Simulation summary

Task: estimate the r²SCAN with spin-orbit coupling result for ThRaBr6 (C2/m, monoclinic).
Answer: spin splitting at the valence edge in r2SCAN 0.000 meV, Rashba coefficient of the valence edge in r2SCAN 0.00 eV Å, spin splitting at the conduction edge in r2SCAN 0.000 meV, Rashba coefficient of the conduction edge in r2SCAN 0.00 eV Å and valley splitting of the valence edge in r2SCAN 0.000 meV

Task: estimate the DFT-r2SCAN result for NbNi2 (Fd-3m).
Answer: formation energy -0.20 eV per atom

Task: estimate the r²SCAN+rVV10 result for MnP2O7 (P2_1, monoclinic).
Answer: net magnetic moment 0.00 μB per atom

Q: What does r²SCAN+rVV10 give for K2AgTaSe4 (Fddd)?
A: The formation energy is -1.02 eV per atom.

Task: estimate the PBEsol+DMFT at 600 K, paramagnetic result for NbCoI6 (R3, rhombohedral) (double counting: following, kelvin: 600).
Answer: gap of the paramagnet by DMFT 0.8 eV, paramagnet's largest lasting local moment along one axis by DMFT 1.8 μB and largest instantaneous local moment along one axis by DMFT 1.89 μB

Task: estimate the DFT-HSE06 result for AgKF2 (I4_1/amd, tetragonal).
Answer: net magnetic moment 0.00 μB per atom

Task: estimate the DFT-r2SCAN result for Nb4Co7Ga4 (I-42m) (remark: the magnetic order is undecided).
Answer: largest atomic moment 1.37 μB, magnetisation 0.34 T, size of the spin polarisation at Fermi level 29 % and lead of parallel spins over the best other order 2 meV per magnetic atom

Q: What does DFT-r2SCAN give for BiPtGd2 (Pm-3m, cubic)?
A: The formation energy is -0.91 eV per atom.

Measurements on K2Te3 (Pnma) find a volume of 37.70 Å³/atom (diffraction).
Q: What does r²SCAN+rVV10 give for K2Te3 (Imma)?
A: The volume is 38.7 Å³ per atom.

Measurements on MoO3 (Pnma) find a band gap of 2.8 eV (powder, diffuse reflectance).
Task: estimate the DFT-HSE06 result for orthorhombic MoO3.
Answer: calculated band gap 3.30 eV

Task: estimate the DFT-r2SCAN result for GaNaGe (P6_3/mmc, hexagonal).
Answer: shear modulus 25 GPa and Young's modulus 62 GPa

Task: estimate the r²SCAN+U result for Fe2KF6 (P4/nmm, tetragonal).
Answer: net magnetic moment 0.11 μB per atom